DFT results

When BaAu3Ga in I4mm is calculated with AM05, the DOS near E_F (about ±0.4 eV) is 0.420 states/eV per atom.

When Co1 La1 Si3 in I4mm is calculated with PBEsol+DMFT, the max. long-lived d moment (PM state) is 0.054 Bohr magnetons, the maximum equal-time d-shell moment is 1.339 Bohr magnetons and the m*/m_band is 1.101.

When Co1 Fe1 Hf2 Ni2 Zr2 in Amm2 (1 + 1 superlattice) is calculated with optB86b-vdW (remark: doubtful: it includes the strain energy of another functional's geometry), the E_f is -0.41 eV/atom.

When Al1 Cr4 Fe2 Ga1 in Pmmn (2 + 2 superlattice) is calculated with SevenNet-0 (machine-learned potential), the G_VRH is 72.43 GPa, the VRH-averaged elastic modulus E is 195.0 GPa, the polycrystalline Poisson's ratio ν (Hill average) is 0.346, the aggregate compressional wave velocity V_P is 6.453 km/s, the speed of sound (shear waves, polycrystal) is 3.132 km/s and the Θ_D (elastic) is 461.5 K.

When Co6 Ta1 Ti1 in P4/nmm (2 + 2 superlattice) is calculated with DFT (PBEsol) (remark: doubtful), the DOS near E_F (about ±0.4 eV) is 1.249 states/eV per atom, the spin polarization near the Fermi level is -28.68 % and the largest single-site spin moment (m_max) is 1.064 Bohr magnetons.

When orthorhombic HgO is calculated with DFT-LDA, the V/N is 14.3 Å3/atom. Experiment gives it a volume of 16.07 Å³/atom (diffraction).

We ran DFT (PBEsol) on Ag2 As1 Ba1 Sb1 in P4/mmm (2 + 2 superlattice) and found that its DOS near E_F (about ±0.4 eV) is 0.357 states/eV per atom.

We ran DFT (PBEsol) on Ga4 S1 Se4 Te1 in Imm2 (1 + 1 superlattice) and found that its aggregate compressional wave velocity V_P is 3.173 km/s, its speed of sound (shear waves, polycrystal) is 1.839 km/s and its Θ_D (elastic) is 200.4 K.

When As1 Ta1 in Pnma is calculated with MS-PBEl, the DOS near E_F (about ±0.4 eV) is 0.366 states/eV per atom.

When Nb2AgRuIr2Cu2 in Pmmm (1 + 1 superlattice) is calculated with r2SCAN meta-GGA, the crystal density is 12.85 g/cm³, the average nearest-neighbor distance is 2.669 Å, the a is 3.675 Å, the lattice parameter b is 4.101 Å, the cell length c is 7.772 Å and the average bond length from Ru to its 12 closest atoms is 2.749 Å.

We ran rSCAN on cubic perovskite YAlO3 and found that its electron band mass is 0.47 m₀.

When Co1 Ni1 Pt1 in P-6m2 is calculated with EAM (force field), the G_VRH is 69.63 GPa, the VRH-averaged elastic modulus E is 190.2 GPa, the second-order elastic constant C11 is 365.6 GPa, the second-order elastic constant C12 is 200.1 GPa, the second-order elastic constant C13 is 154.3 GPa and the second-order elastic constant C33 is 378.4 GPa.

When Al1 Cu1 Pd2 in P4/mmm (1 + 1 superlattice) is calculated with SevenNet-0 (machine-learned potential), the E_f is -0.61 eV/atom.

We ran r2SCAN meta-GGA on As2 Mo1 Nb1 in C2 (3 + 3 superlattice) and found that its average bond length from Nb to its 6 closest atoms is 2.605 Å and its average bond length from Mo to its 6 closest atoms is 2.578 Å.

When AgIn2 in P63/mmc is calculated with optB88-vdW, the V/N is 23.5 Å3/atom. When AgIn2 (I4/mcm) is measured, the volume is 22.17 Å³/atom (diffraction).

When a 2D form of Al1 Ga1 S1 Se1 (two layers, parallel, Se over Se) is calculated with r²SCAN-L (remark: doubtful), the VBM depth below vacuum is 5.07 eV.